First-principles data

ZrTiV2N4 (zirconium titanium vanadium nitride) (No. 10), -1.2% equibiaxial strain in (001) / r2SCAN meta-GGA (remark: doubtful) / calculated electronic band gap 0.00 eV
BaTe3 (P-421m) / DFT (PBE) / formation energy from the elements -0.89 eV atom⁻¹
NaLiBa2P2 (sodium lithium barium phosphide) (No. 189) / DFT (PBE) / calculated minimum vertical band gap 0.795 eV
Ga2TeSe (No. 156), +0.8% equibiaxial strain in (0001) / HSE06@PBE / calculated minimum vertical band gap 0.751 eV; vs observed: GaTe0.5Se0.5 (alloy, monoclinic, C2/m): band gap = 1.8 eV (nanostructure, photoluminescence)
Al2GaSb2As (P3m1) / PBE+D3(BJ) / atomic volume 27.2 Å³ per atom
Ti3TaSi3Ge (No. 25) / LAK (remark: doubtful: it includes the strain energy of another functional's geometry) / formation energy from the elements -0.33 eV atom⁻¹
RbAgCuBr4 (rubidium silver copper bromide) (No. 131), +2% equibiaxial strain in (100) / DFT (PBEsol) / c 9.638 Å / crystallographic density Dx 3.888 g/cm^3 / average nearest-neighbor distance 2.607 Å / smallest first-neighbour distance of bromine 2.424 Å / longest Br–neighbour distance in the first coordination sphere 2.632 Å / relative change in the (100) interplanar spacing -1.367 %
21R-SiC (R3m) / non-SCC DFTB (tight binding) / atomic volume 10.5 Å³ per atom; vs observed: SiC (P3m1): volume = 10.34 Å³/atom (diffraction)